With SevenNet-0 (machine-learned potential), we obtain for FeRu3Al4 (P4/mmm) a volume of 13.3 Å3/atom. Calculations on Ta2GaGe (R3m) with hybrid DFT (HSE06) yield a volume of 16.8 Å3/atom. With LAK, we obtain for Ti2TaPd (P4/mmm) a volume of 17.3 Å3/atom. Calculations on Ir2NiAg2 (R-3m) with PET-OMat-S (machine-learned potential) yield a volume of 15.0 Å3/atom. With PET-OMAD-S (machine-learned potential), we obtain for CuNb2S5O (P1) (under uniaxial strain of +4.5% in the [010] direction) a volume of 20.7 Å3/atom. Calculations on ordered Hf1.5Ti0.5RuPtSb2 (C2) with hybrid DFT (HSE06) yield a volume of 20.4 Å3/atom. With r²SCAN-L, we obtain for KAg2SbSe4 (I-42m) (biaxial ε_∥ = -1%, (100) plane) a volume of 29.4 Å3/atom. With DFT (PBEsol), we obtain for RuNi3 (I4/mmm) a volume of 11.1 Å3/atom. Calculations on Ba4YLu3O10 (C2) with MACE-MPA-0 (machine-learned potential) yield a volume of 18.5 Å3/atom. Calculations on BaLaZn2Ge2 (P-3m1) with vdW-DF yield a volume of 27.2 Å3/atom. With LAK, we obtain for KLiMgS2 (I-4m2) a volume of 22.2 Å3/atom. Calculations on ordered Mg0.2Hg0.2Zn0.6S0.6Te0.4 (Cm) with DFT (r2SCAN) yield a volume of 24.8 Å3/atom. With rev-vdW-DF2, we obtain for 4H-SnS2 (biaxial ε_∥ = +3%, (0001) plane) a volume of 23.8 Å3/atom. Calculations on BaZnAsF (P4/nmm) with DFT (r2SCAN) yield a volume of 21.4 Å3/atom. With DFT (PBEsol), we obtain for Li2RbPS4 (I-42m) a volume of 21.9 Å3/atom. Calculations on gamma TiAl with DFT-LDA yield a volume of 15.2 Å3/atom. With MACE-MPA-0 (machine-learned potential), we obtain for HfTi2Cu2NiAl3 (Amm2) a volume of 15.1 Å3/atom. Calculations on WMoRu3Ag3 (Amm2) with PET-OMAD-S (machine-learned potential) yield a volume of 15.0 Å3/atom. With DFT (PBEsol), we obtain for InB4PAs4 (I-4) a volume of 15.3 Å3/atom. Calculations on ZrCo2P2 (P-3m1) (under uniaxial strain of +3% in the [11-20] direction) with hybrid DFT (HSE06) yield a volume of 13.8 Å3/atom. With DFT (PBEsol), we obtain for Ag3AsS4 (Pmn21) a volume of 21.7 Å3/atom. In experiments on it, the volume is 22.33 Å³/atom (diffraction). Calculations on ThSi2-type YSi2 (biaxial ε_∥ = -1.5%, (110) plane) with r²SCAN+SOC yield a volume of 18.8 Å3/atom. Experiment gives unstrained YSi2 (P6/mmm) a volume of 17.53 Å³/atom (diffraction). With DFT (PBEsol), we obtain for MnGe4S2Se3 (R3m) (remark: not the ground state) a volume of 20.1 Å3/atom. Calculations on Zr2AgCd (P4/mmm) with DFT (r2SCAN) yield a volume of 20.5 Å3/atom. With DFT-LDA, we obtain for L10 VRh a volume of 12.9 Å3/atom. Experiment gives it a volume of 13.58 Å³/atom (diffraction). With vdW-DF3-opt1, we obtain for La5YSnSiC2 (Immm) a volume of 26.2 Å3/atom. Calculations on RuCoAl (Cmcm) (biaxial ε_∥ = -0.8%, (001) plane) with HSE12 yield a volume of 13.1 Å3/atom. With DFT (PBEsol), we obtain for PbMgBiH (P4/nmm) a volume of 22.4 Å3/atom. With DFT-LDA, we obtain for ordered Ge0.25Si0.75 (P-4m2) (under uniaxial strain of +0.8% in the [100] direction) a volume of 20.5 Å3/atom. With DFT (PBEsol), we obtain for Hf6NiGe2 (P-62m) a volume of 18.5 Å3/atom. With r²SCAN+D4, we obtain for BeCu2SiS4 (I-42m) (+2% biaxial strain in the (100) plane) a volume of 16.7 Å3/atom. With DFT (r2SCAN), we obtain for ordered ZnS0.25Te0.75 (Pmm2) a volume of 26.1 Å3/atom.